Computed values

Formula & Symmetry & Case & Functional & Remark & Highest-frequency Γ mode without LO–TO splitting [cm^-1] & lab value \\
\hline
3R-LaCuO₂ & - & biaxially strained by +2.4% in the (0001) plane & rev-vdW-DF2 & without LO-TO splitting & 622 & unstrained LaCuO2 (3-layer polytype, R-3m): highest zone-centre phonon = 652 cm⁻¹ (powder, Raman) \\
Zn₃SSe₂ & P3m1 & - & r2SCAN & without LO-TO splitting & 331 & - \\
Mg2Zn3Se4Te & R3m & - & PBEsol & without LO-TO splitting & 334 & - \\
Al2TeSe4 & I4/m & - & LDA & without LO-TO splitting & 414 & - \\
Sc3Ru2Si & P4/mmm & - & HSE06 & without LO-TO splitting & 345 & - \\
CH₄ & I4̄3m & - & HSE06+D3 & without LO-TO splitting & 3164 & - \\
Mg2Zn3S5 & R3m & +1.12% shear strain between [1-100] and [11-20] & PBEsol & without LO-TO splitting & 393 & - \\
Hg₂MgSeTe₂ & Cm & - & PET-OMat-S (machine-learned potential) & without LO-TO splitting & 266 & - \\
Au₃InSnBi & R3 & - & r2SCAN & without LO-TO splitting & 147 & - \\
AgBi₂AsS₂ & I4̄m2 & under 1 GPa & LDA & without LO-TO splitting & 258 & - \\
CdZn3W4O16 & P2 & +1% biaxial strain in the (100) plane & PBEsol & without LO-TO splitting & 876 & - \\
CuF₃ & P6₃22 & biaxially strained by -3% in the (101̄0) plane & BLYP+D3(BJ) & without LO-TO splitting & 499 & - \\